Nb2Ge (Fddd, no. 70)
functional: a learned potential, harmonic, on a structure that the potential relaxed and DFT didn't
frequency of the softest zone-centre optic mode with a machine-learning interatomic potential (negative when imaginary): 60 cm^-1
MLIP highest zone-center phonon frequency without the non-analytical correction: 320 cm^-1
minimum phonon frequency over cell-doubling q-points with a machine-learned interatomic potential (negative values denote imaginary frequencies): 53 cm^-1
most negative phonon frequency (MLIP, 0 if no imaginary modes): 0 cm^-1
phonon ω_max (MLIP): 320 cm^-1
mean phonon frequency ⟨ω⟩ (MLIP): 186 cm^-1

Mn2NSe (Cmcm)
functional: r2SCAN
elastic shear modulus: 20 GPa
tensile modulus: 50 GPa

VW3(321) slab (Pm-3n, no. 223)
functional: r2SCAN
workfunction: 4.2 eV

TiTa2O3 (P4/mmm)
functional: r²SCAN+U
K0: 265 GPa

CaHgO2 (R-3m)
functional: r²SCANh
magnetic moment: 0.0 μ_B/atom

BiCuO2 (P21/m, no. 11)
functional: r²SCAN+rVV10
maximum directional lattice thermal conductivity at room temperature from the Boltzmann transport equation with r2SCAN: 6.86 W/(m K)

TiMo2N2 (R-3m, no. 166)
functional: r²SCAN, with independent particles
film k at 365 nm: 2.63
film n at 365 nm: 3.36

BeBPS (Pmm2, no. 25)
functional: HSE06
mean atomic volume: 13 Å3/atom

Sn3Ge (P-4, no. 81), temperature: 300, bands: hse06, doping: 20
functional: Boltzmann transport with scattering in proportion to the density of states (r²SCAN's bands fitted to HSE06's, with spin-orbit coupling)
Seebeck coefficient at room temperature and a hole concentration of 10²⁰ cm⁻³ (scattering rate proportional to the DOS): 36 μV/K

B6O7N5H11(10-1) slab (P21, no. 4)
functional: r²SCAN+rVV10
ionization potential: 6.3 eV

Ag2In2TeSe3 (C2, no. 5)
functional: r²SCAN+rVV10
crystal density: 5.80 g/cm^3
decomposition energy ΔEd (compound minus competing phases): 8 meV/atom
cohesion energy: 3.23 eV atom⁻¹

CdZn3Sb8 (P21, no. 4), temperature: 600, bands: hse06, carriers: electrons, doping: 19
functional: AMSET without the carriers' screening of phonons (r²SCAN's bands fitted to HSE06's, with spin-orbit coupling)
1/τ_POP (electrons, pure crystal, 600 K): 19.3 per ps
Seebeck coefficient calculated with AMSET at 600 K and an electron concentration of 10¹⁹ cm⁻³: -470 μV/K

SrLa2O4 (Pnma)
functional: r2SCAN
elastic shear modulus: 43 GPa
tensile modulus: 111 GPa

AgGaSnSiP4 (I-4, no. 82)
functional: HSE06
calculated Eg (direct): 1.33 eV
calculated E_gap with SO coupling: 1.25 eV

zinc-blende BeS (F-43m)
functional: r²SCAN+rVV10
ΔEf: -1.2 eV atom⁻¹
measured: formation enthalpy = -55.8 kcal/mol (298 K)

Sr2MgCdSn4O12 (R3, no. 146)
functional: HSE06
calculated band gap: 3.8 eV

Ge3O4(AsO4) (P-4)
functional: r2SCAN
magnetic moment: 0.0 μ_B/atom

Li3Cu3Ta2Te8 (R3m, no. 160)
functional: r2SCAN
K0: 18 GPa

RbZnAuTe2 (Cmme, no. 67)
functional: HSE06
magnetic moment: 0.0 μ_B/atom

Y6IrO12 (R-3, no. 148)
functional: r2SCAN
remark: without scattering by spins
a-axis lattice thermal conductivity at room temperature (r2SCAN, phonon BTE): 5.06 W/(m K)
lattice thermal cond. κ_latt ∥ b (T = 300 K, r2SCAN, Boltzmann eq.): 5.06 W/(m K)
lattice thermal conductivity along [001] at room temperature obtained by solving the BTE with r2SCAN force constants: 6.36 W/(m K)
average LTC at room temperature excluding isotope scattering, from r2SCAN Boltzmann transport calculations: 5.49 W/(m K)
maximum directional lattice thermal conductivity at room temperature from the Boltzmann transport equation with r2SCAN: 6.36 W/(m K)

ZnGa2GeN4 (I-4, no. 82)
functional: HSE06
calculated Eg (direct): 2.87 eV
calculated E_gap with SO coupling: 2.87 eV
crystal density: 6.11 g/cm^3
decomposition energy ΔEd (compound minus competing phases): 22 meV/atom
measured: ZnGa2GeN4 (alloy, P63mc): band gap = 3.02 eV

AgCuZnAlSe4 (P3m1, no. 156)
functional: r²SCAN+rVV10
intermediate-to-maximum principal plasma frequency ratio: 1
solar absorptance αs (flat surface): 74 %
light transmittance τv of a layer of thickness 10 nm under daylight illumination: 72 %
plasmonic quality factor −ε1/ε2 at 1064 nm: 0.00
spectral reflectance at 1064 nm: 22 %
polarization-dependent reflectance difference (1064 nm): 13 points

Pd2HfS6 (P3m1, no. 156)
functional: r²SCAN+rVV10
K0: 43 GPa

Co6Ni8CuGa (I4/mmm)
functional: r2SCAN
ΔEf: 0.0 eV atom⁻¹

Ag2ZnGeS4 (I-42m, no. 121)
functional: r2SCAN
electron DOS mass: 0.19 m_0
valence-band DOS effective mass: 2.13 m_0
minimum interband spacing to the next-higher band over near-edge electron states: 1.89 eV
effective electron mass mn* in the direction of lowest mass: 0.18 m_0
heaviest principal electron mass: 0.24 m_0
energy of the lowest opposite-spin conduction state above the conduction band minimum: 0.00 eV

MgZnS2 (I-42d, no. 122), temperature: 300
functional: r2SCAN
lattice thermal conductivity along [001] at room temperature obtained by solving the BTE with r2SCAN force constants: 15.43 W/(m K)

double perovskite Cs2CuSbCl6
functional: r²SCAN+U+rVV10
mean atomic volume: 28 Å3/atom

SnAs2 (C2/m, no. 12)
functional: HSE06
calculated Eg (direct): 0.15 eV

HeB12 (R-3m, no. 166)
functional: r2SCAN
elastic shear modulus: 219 GPa
tensile modulus: 488 GPa

DyNiCuSi2 (P4/nmm)
functional: r2SCAN
ΔEf: -0.8 eV atom⁻¹

FeSb2 (Pnnm, no. 58), spin polarisation off
functional: r2SCAN
mean atomic volume: 20 Å3/atom
measured: FeSb2 (Pnnm): volume = 20.32 Å³/atom (diffraction)

spinel CdIn2Se4, temperature: 300
functional: derived from AMSET without the carriers' screening of phonons (r²SCAN's bands fitted to HSE06's, with spin-orbit coupling), and from the phonons' Boltzmann equation (r²SCAN+rVV10)
ZT_max (p-type, T = 600 K, κph scaled from 300 K): 0.35